With HSE06, we obtain for Ga2InPAs2 (P3m1) ((0001) biaxial strain, ε = -3%) a volume of 22.7 A^3/atom.
Calculations on ZrTiGe2O8 (I-4) ((001) biaxial strain, ε = +2.4%) with r2SCAN yield a volume of 10.2 A^3/atom.
With rSCAN, we obtain for β-HgS (F-43m) (-3.6% uniaxial strain along [111]) a volume of 25.9 A^3/atom. In the lab, unstrained HgS (F-43m) shows a volume of 25.05 Å³/atom (diffraction).
With MACE-MPA-0 (machine-learned potential), we obtain for CoNi2InSb (P-6m2) (uniaxial strain ε = +0.75% along [1-100]) a volume of 15.7 A^3/atom.
Calculations on B20 CoSi (P213) with PET-OMAD-S (machine-learned potential) yield a volume of 10.5 A^3/atom.
With HSE06, we obtain for MoP2 (molybdenum diphosphide) (Cmc21) ((001) biaxial strain, ε = +1.6%) a volume of 14.7 A^3/atom.
With PBEsol, we obtain for Zn2Si2As3Sb (C2) a volume of 22.7 A^3/atom.
With r2SCAN, we obtain for Ag2O (disilver oxide) (R-3m) ((0001) biaxial strain, ε = +3.6%) a volume of 14.7 A^3/atom. Experiment gives unstrained Ag2O (Pn-3m) a volume of 17.98 Å³/atom (diffraction).
Calculations on Mg8Pt4Pd2ZnAu (P2/m) with PBEsol yield a volume of 15.8 A^3/atom.
With PET-OMat-S (machine-learned potential), we obtain for Hf2OCl5 (I4/mmm) (+2% biaxial strain in the (001) plane) a volume of 28.7 A^3/atom.
With r2SCAN, we obtain for tetragonal perovskite potassium metaniobate a volume of 13.0 A^3/atom. Measurements on it find a volume of 12.98 Å³/atom (diffraction).
With PBEsol+D3(BJ), we obtain for He (Im-3m) (at 1.5 GPa) a volume of 10.9 A^3/atom.